Simulation summary

Task: estimate the r²SCAN result for an indium substitutional on molybdenum in WMoO4 in C2/m (on 1 of 6 sublattice sites).
Answer: electronic density of states near the Fermi level (within about 0.4 eV) 0.334 states/eV per atom

Q: What does r²SCAN give for neutral antisite rhodium on the zinc sublattice (next to 12 Zn) in RhZn7 in Fm-3m (32-atom supercell)?
A: The mean outward displacement of first-shell atoms from the defect site is -0.029 angstrom and the max. displacement of host atoms is 0.029 angstrom.

Task: estimate the HSEsol+SOC result for a lutetium substitutional on bismuth (3-fold site) in pilsenite (Bi4Te3) (on 1 of 16 sublattice sites).
Answer: calculated E_gap (HOMO-LUMO) 0.000 eV

Task: estimate the r²SCAN result for Rh substituting for Zr (6-fold site) in hexagonal ZrO in P-62m (1 in 18).
Answer: lattice parameter a 5.300 angstrom, cell length c 3.195 angstrom, average distance from the dopant site to its 6 nearest neighbors 2.457 angstrom and relative variation of the volume per atom 0.652 %

Q: What does DFT-LDA give for a (001) slab of VCuAl (thickness ~8 Å, Au replacing the outermost Cu atoms)?
A: The electronic density of states near the Fermi level (within about 0.2 eV) is 0.718 states/eV per atom.

Q: What does rVV10 give for an iodine substitutional on selenium (site 1 of 3) in ZrSn4S7Se3 in P3m1 (on 1 of 9 sublattice sites) (remark: doubtful: the moment doesn't fit the electron count, so bands are partly filled on this k-mesh)?
A: The net spin magnetisation per cell is 0.508 μ_B and the highest spin moment of any atom is 0.045 μ_B.

Q: What does r2SCAN+rVV10 give for a neutral mercury vacancy in HgRhF6 in R-3 (32-atom supercell)?
A: The net spin magnetisation per cell is 6 μ_B and the highest spin moment of any atom is 0.908 μ_B.

Task: estimate the GGA-PBEsol result for a neutral rhodium vacancy in hexagonal rhodium monoboride (in the boron-rich limit, using a cell of 32 atoms).
Answer: defect formation energy 2.25 eV

Task: estimate the r²SCAN result for IrPTe in Pmn2_1.
Answer: cell volume per atom 19.3 A^3/atom

Q: What does GGA-PBEsol give for a germanium substitutional on tin (site 2 of 3) in La2Pt3AgSn4 in P-4m2 (on 1 of 16 sublattice sites)?
A: The substitution energy is 0.01 eV.

Q: What does GGA-PBEsol give for an arsenic substitutional on sulfur in a sheet of YZnPS (on 1 of 8 sublattice sites) (remark: doubtful: the moment doesn't fit the electron count, so bands are partly filled on this k-mesh)?
A: The net spin magnetisation per cell is 0.587 μ_B and the highest spin moment of any atom is 0.227 μ_B.

Q: What does GFN1-xTB (tight binding) give for a scandium substitutional on niobium in 2H-niobium disulfide (x_Sc = 25%) (remark: doubtful: it relaxed to a cell whose proportions differ from the given one's by over 8%)?
A: The electronic density of states near the Fermi level (within about 0.4 eV) is 1.147 states/eV per atom.

Task: estimate the r²SCAN result for a manganese substitutional on magnesium (7-fold site) in Ba2Mg6Sn3 in P31m (on 1 of 18 sublattice sites).
Answer: lattice parameter a 8.811 angstrom, cell length c 4.833 angstrom, average distance from the dopant site to its 7 nearest neighbors 3.108 angstrom and relative variation of the volume per atom -0.713 %

Task: estimate the r2SCAN+SOC result for a Ge5Si3C2(010) slab in Imm2 (t_film = 5.4 Å).
Answer: E_vac − EF 4.74 eV

Q: What does HSE give for Ti3W4 in R-3m?
A: The calculated energy gap is 0.00 eV.

Q: What does HISS give for an InAl4AsSb4(11-20) slab in R3m (t_film = 4.3 Å)?
A: The EA is 3.53 eV.

Q: What does WC give for a TaSi2C3(110) slab in Cmc2_1 (t_film = 14.7 Å)?
A: The E_vac − EF is 3.47 eV.

Task: estimate the r²SCAN result for a Ti2Ge(11-20) slab in P6_3/mmc (t_film = 13.4 Å).
Answer: surface energy 1.77 J/m²

Task: estimate the SevenNet-l3i5 (machine-learned potential) result for nickel monoboride in Cmcm.
Answer: cell volume per atom 8.0 A^3/atom
Experiment gives it a volume of 8.02 Å³/atom (diffraction).

Q: What does DFT-LDA give for Ge substituting for As (site 1 of 4) in CdIn4As4Se in R3m (1 in 16) (remark: doubtful)?
A: The net spin magnetisation per cell is 0.047 μ_B and the highest spin moment of any atom is 0.008 μ_B.

Task: estimate the HISS result for Mo4Cr3 in P6/mmm.
Answer: electronic density of states near the Fermi level (within about 0.4 eV) 0.629 states/eV per atom

Task: estimate the DFT-LDA result for a Ba5CaMg4(101) slab in P4/mmm (t_film = 12.6 Å) (remark: doubtful: it includes the strain energy of another functional's geometry).
Answer: surface energy 0.79 J/m²

Task: estimate the r²SCAN result for a phosphorus substitutional on nitrogen (site 3 of 3) in Ti6CN5 in P-3m1 (on 1 of 20 sublattice sites).
Answer: substitution energy 4.15 eV

Task: estimate the r²SCAN result for Zr3Ti4N7 in R-3m.
Answer: lattice parameter a 3.108 angstrom and cell length c 53.18 angstrom

Q: What does HSE12 give for AgPdZnSi2 in C2?
A: The calculated energy gap is 0.00 eV.

Q: What does HSE give for Zr3PtRhPdAlIn2 in Pm (remark: doubtful: the cell and its end members may not have kept one structure)?
A: The formation energy referenced to the Amm2 phases of Zr3Rh2PdAlIn2 and Zr3Pt2PdAlIn2 is -11.02 meV/atom.

Task: estimate the PET-OMAD-S (machine-learned potential) result for BaZn2Sb2 in P-3m1 (remark: without LO-TO splitting).
Answer: top zone-centre optical mode 166 cm^-1

Task: estimate the DFT-LDA result for Al substituting for Ni in NiHfP2 in P4/nmm (1 in 8) (remark: doubtful: it includes the strain energy of another functional's geometry).
Answer: substitution energy 0.89 eV

Q: What does MACE-MPA-0 (machine-learned potential) give for Li substituting for In in wurtzite InN in P63mc (1 in 18)?
A: The substitution energy is 0.60 eV.

Task: estimate the r²SCAN result for a zinc substitutional on aluminum (10-fold site) in tau4-FeAl3Si2 in Pbcn (on 1 of 12 sublattice sites).
Answer: electronic density of states near the Fermi level (within about 0.4 eV) 0.254 states/eV per atom

Q: What does r2SCAN+rVV10 give for a zirconium substitutional on cadmium in wurtzite cadmium telluride in P6_3mc (on 1 of 18 sublattice sites) (remark: doubtful: the moment doesn't fit the electron count, so bands are partly filled on this k-mesh)?
A: The net spin magnetisation per cell is 1.75 μ_B and the highest spin moment of any atom is 1.079 μ_B.

Q: What does PBEsol+DMFT give for Mn3CoNi4Al8 in I4/mmm?
A: The largest screened d-shell local moment in the paramagnetic phase is 1.785 μ_B, the largest instantaneous d-electron local moment is 2.497 μ_B and the quasiparticle mass enhancement is 3.513.